Computed values

copper metasilicate (Pmma) by r²SCAN+SOC (remark: not the ground state) -> net magnetic moment μ 0.20 μ_B/atom
LuFeNO (P4/mmm) by HSE06 hybrid DFT -> net magnetic moment μ 1.00 μ_B/atom
Fe2Co3Ge (P-3m1), -3% uniaxial strain along [0001], other dimensions held by r²SCAN+rVV10 -> net magnetic moment μ 1.81 μ_B/atom
CrSiTe3 (R-3), +1.6% uniaxial strain along [1-100] by rVV10 -> net magnetic moment μ 0.60 μ_B/atom [experimental value: unstrained CrSiTe3 (R-3): saturation moment per atom 0.56 μB (single crystal, 2 K, vibrating sample magnetometry)]
Mn2Ga2S5 (P-3m1) by r²SCAN+SOC (remark: not the ground state) -> net magnetic moment μ 1.11 μ_B/atom
Fe2Co (P-3m1), (0001) in-plane biaxial strain of -1.5% by DFT-LDA -> net magnetic moment μ 2.25 μ_B/atom
BaCrNiAs2 (I-4m2) by optPBE-vdW -> net magnetic moment μ 0.40 μ_B/atom
VHf2S2Se4 (C2), using the SnHf2S2Se4 cell parameters by DFT-LDA -> net magnetic moment μ 0.11 μ_B/atom
LuCoPO (P4/nmm), (001) in-plane biaxial strain of +1.5% by DFT-LDA -> net magnetic moment μ 0.10 μ_B/atom
YCo2SiSb (I4mm) by WC -> net magnetic moment μ 0.23 μ_B/atom
VPbO2 (R-3m), under uniaxial strain of +2% in the [11-20] direction by DFT-LDA -> net magnetic moment μ 0.44 μ_B/atom
MnCo2FeN (P4/mmm) by DFT-LDA -> net magnetic moment μ 1.21 μ_B/atom